## TaWMoP$_3$ (P3m1), +3% uniaxial strain along [0001]
LDA results
volume: 14 Å³/atom

## Al$_2$TeSe (P6$_3$mc)
LDA results
remark: without LO-TO splitting
top optical phonon: 447 cm-1

## Hf$_4$S$_4$SeTe$_3$ (R3m)
PET-MAD-S 1.6 (machine-learned potential) results
energy of formation: -1.5 eV/atom

## ZrTiSi$_2$ (Pmc2$_1$), +1% uniaxial strain along [001]
r2SCAN results
density of states within about 0.2 eV of the Fermi level: 0.262 states/eV per atom

## Sc$_2$HfGeO$_7$ (Cmc2$_1$), on the lattice of Sc2TiGeO7
HSEsol results
calculated smallest direct gap: 4.714 eV

## iron (Fm$\bar{3}$m)
LDA results
remark: doubtful
largest spin moment on one atom: 0.022 μB
lab value: Fe (γ (fcc)): ordered moment = 0.7 μB (for Fe, precipitates in fcc copper, 1.5-4.6 K, neutron diffraction)

## MnZnSe$_2$ (C2/m), +2% biaxial strain in the (001) plane, other dimensions held
PBEsol results
largest spin moment on one atom: 4.041 μB
energy relative to the unstrained cell: 7.230 meV/atom
mean in-plane stress, positive in tension: 3.293 GPa

## CrMnB$_8$ (C2/m), +1.5% biaxial strain in the (001) plane
PBEsol results
density of states within about 0.2 eV of the Fermi level: 0.181 states/eV per atom
spin polarisation near the Fermi level: 30.19 %
largest spin moment on one atom: 0.566 μB
energy relative to the unstrained cell: 5.661 meV/atom
mean in-plane stress, positive in tension: 8.645 GPa

## PtSnWSe$_6$ (P3m1), at 1 GPa
PBEsol results
density of states within about 0.2 eV of the Fermi level: 0.198 states/eV per atom

## sinoite (disilicon dinitride oxide), +1% uniaxial strain along [001]
PET-OMat-S (machine-learned potential) results
energy relative to the unstrained cell: 1.236 meV/atom
uniaxial stress, positive in tension: 3.209 GPa

## zinc telluride (P6$_4$22), +0.75% biaxial strain in the (0001) plane
LDA results
remark: without LO-TO splitting
top optical phonon: 206 cm-1
lab value: unstrained ZnTe (zinc blende, F-43m): highest zone-centre phonon = 177 cm⁻¹ (single crystal, 300 K, off-resonance Raman)

## Co$_2$NiCu (R3m)
EAM (force field) results
lowest optical phonon at the zone centre (negative if imaginary): 90.86 cm⁻¹

## ScIn3 (Pm-3m), on the lattice of LaIn3
PBEsol results
mean Fermi velocity: 6.117 10⁵ m/s
shear modulus (Hill average): 10.20 GPa
Young's modulus (Hill average): 27.13 GPa
elastic constant C11: 45.67 GPa
elastic constant C12: 17.08 GPa
elastic constant C44: 8.11 GPa

## hafnium titanate (P$\bar{4}$m2)
BLYP results
volume: 11 Å³/atom

## In$_2$ScAlO$_4$ (P$\bar{3}$m1)
PBE+U results
lowest optical phonon at the zone centre (negative if imaginary): 39.19 cm⁻¹

## aluminum niobate (I4$_1$/a)
MACE-MPA-0 (machine-learned potential) results
volume: 10 Å³/atom